BaPr3Ni2O8 [Amm2] by PBE+U => atomic volume 13.6 Å^3/atom
Au₂Ag intermetallic [P6₃/mmc, no. 194] by PET-OMat-S (machine-learned potential) => atomic volume 18.2 Å^3/atom
yttrium copper selenide (YCuSe₂) [P2₁/c, no. 14], -1.5% biaxial strain in the (100) plane by PET-OMat-S+D3(BJ) (machine-learned potential) => atomic volume 19.9 Å^3/atom
La3Ti2AlO9 [P-3m1] by PBE => atomic volume 12.0 Å^3/atom
ordered Si₀.₅Ge₀.₅ [I4̄m2, no. 119] by GFN1-xTB (tight binding) => atomic volume 23.1 Å^3/atom
barium tin oxide (BaSnO₂) [P4mm, no. 99] by PBE+D3 => atomic volume 18.7 Å^3/atom
ordered AlAs₀.₈₇₅Sb₀.₁₂₅ [Pm, no. 6], +2.4% uniaxial strain along [010] by r2SCAN => atomic volume 23.9 Å^3/atom
Ga₂CO [P3m1, no. 156], at 5 GPa by PBE => atomic volume 12.4 Å^3/atom
ZrTaN2 [P-3m1] by PBEsol => atomic volume 11.4 Å^3/atom
rhodochrosite (MnCO3) [R-3c] by PET-OMat-S (machine-learned potential) (remark: not the ground state) => atomic volume 10.8 Å^3/atom [experimental value: volume 10.32 Å³/atom (diffraction)]
sodium tantalum sulfide (NaTaS₃) [Cc, no. 9], at 2 GPa by r2SCAN => atomic volume 20.8 Å^3/atom
niobium nitride (NbN) [P6₃mc, no. 186] by r2SCAN => atomic volume 13.1 Å^3/atom [experimental value: NbN (Fm-3m): volume 10.57 Å³/atom (diffraction)]